{"formula": "Sn3PbGe4Si4", "sg": "P1", "xc": "DFT (PBEsol)", "volume [Å3/atom]": 26}
{"formula": "FeNi2Te4", "sg": "C2/m", "case": "at 5 GPa", "xc": "r2SCAN meta-GGA", "volume [Å3/atom]": 19}
{"formula": "Hf2GeS4Se2", "sg": "Cm, monoclinic", "case": "-1% strain applied along the [010] axis", "xc": "SevenNet-0+D3(BJ) (machine-learned potential)", "volume [Å3/atom]": 22}
{"formula": "fluorite-type In2Au", "case": "(110) plane strained biaxially by +0.5%", "experimental value": "unstrained In2Au (Fm-3m): volume = 22.91 Å³/atom (diffraction)", "xc": "r2SCAN+SOC", "volume [Å3/atom]": 24}
{"formula": "FeCa2O3", "sg": "Immm, orthorhombic", "xc": "r2SCAN meta-GGA", "remark": "doubtful", "volume [Å3/atom]": 13}
{"formula": "GaBNP", "sg": "Pmc21, orthorhombic", "case": "-2.4% strain applied along the [100] axis", "xc": "PET-MAD-S 1.6+D3(BJ) (machine-learned potential)", "volume [Å3/atom]": 11}
{"formula": "Au2RbK3P2", "sg": "Pm, monoclinic", "xc": "SevenNet-l3i5 (machine-learned potential)", "volume [Å3/atom]": 30}
{"formula": "cubic spinel zinc silicate", "experimental value": "Zn2SiO4 (R-3): volume = 12.52 Å³/atom (diffraction)", "xc": "AM05", "volume [Å3/atom]": 10}